Simulation summary

MACE-MPA-0 (machine-learned potential) predicts that orthorhombic Nb4MnRu [Amm2, no. 38] has a cell volume per atom of 16 Å³/atom. BLYP gives cubic Rh2AgGe [Pm-3m, no. 221] a cell volume per atom of 16 Å³/atom. MACE-MPA-0 (machine-learned potential) predicts that Hf2TiIrO8 [C2/m] (-1.5% biaxial strain in the (001) plane) has a cell volume per atom of 12 Å³/atom. HSE06 predicts that monoclinic Au7In2Ga2 [C2/m, no. 12] has a cell volume per atom of 20 Å³/atom. PBEsol predicts that Li2HgSiS2Se2 [Fmm2] has a cell volume per atom of 22 Å³/atom. PET-OMAD-S+D3(BJ) (machine-learned potential) gives Kr [Fm-3m] a cell volume per atom of 138 Å³/atom. LDA predicts that MnGa2 [P4/mmm] has a cell volume per atom of 15 Å³/atom. r2SCAN predicts that VFeIrNi [Pmmm] (remark: doubtful) has a cell volume per atom of 12 Å³/atom. MACE-MPA-0 (machine-learned potential) predicts that tetragonal Au4Ag4Ge [I4/mmm, no. 139] has a cell volume per atom of 18 Å³/atom. PET-OMat-S (machine-learned potential) gives tetragonal Li8Cu [I4/mmm, no. 139] ((100) in-plane biaxial strain of +2%) a cell volume per atom of 18 Å³/atom. r2SCAN+D3(BJ) predicts that triclinic C12H4F4Cl2O2 [P-1, no. 2] has a cell volume per atom of 12 Å³/atom. PET-MAD-S 1.6+D3(BJ) (machine-learned potential) gives CdHg2Zn2Se5 [R3m] (R3m order with 12% unlike pairs) a cell volume per atom of 26 Å³/atom. rev-vdW-DF2 gives orthorhombic ZnSnSCl2 [Cmcm, no. 63] (uniaxial [001] strain of +1.6%) a cell volume per atom of 23 Å³/atom. SevenNet-l3i5 (machine-learned potential) predicts that orthorhombic MgCu2ZnO4 [Pmm2, no. 25] (Pmm2-ordered, unlike-pair fraction 100%) has a cell volume per atom of 11 Å³/atom. PBEsol predicts that rhombohedral SrMnO3 [R-3c, no. 167] (spin-paired calculation) has a cell volume per atom of 10 Å³/atom. When SrMnO3 (P63/mmc) is measured, the volume is 11.64 Å³/atom (diffraction). PBEsol predicts that YCo2NiGa4 [R-3m] (-1% uniaxial strain along [0001]) has a cell volume per atom of 15 Å³/atom. MACE-MPA-0 (machine-learned potential) predicts that orthorhombic Hf2Ti2Mn3Ir [Pmmm, no. 47] ((100) in-plane biaxial strain of +1.6%) has a cell volume per atom of 15 Å³/atom. HSE06 gives orthorhombic Rb2TaNbO6 [Imm2, no. 44] a cell volume per atom of 14 Å³/atom. MS2 predicts that cubic Sc3BiN [Pm-3m, no. 221] has a cell volume per atom of 18 Å³/atom. MACE-MPA-0 (machine-learned potential) predicts that AgCdGaTe2Se [Cc] has a cell volume per atom of 31 Å³/atom. r2SCAN+D3(BJ) predicts that orthorhombic C4H6N2Te2Ge [Pmmn, no. 59] (external pressure of 3 GPa) has a cell volume per atom of 13 Å³/atom. HSE12s gives cubic BaNbS3 [Pm-3m, no. 221] a cell volume per atom of 23 Å³/atom. MACE-MPA-0 (machine-learned potential) gives Ca2Ir2Al [Immm] (+1.5% uniaxial strain along [001]) a cell volume per atom of 21 Å³/atom. MACE-MPA-0 (machine-learned potential) predicts that orthorhombic HfCoGe [Pnma, no. 62] ((001) in-plane biaxial strain of +2.4%) has a cell volume per atom of 16 Å³/atom.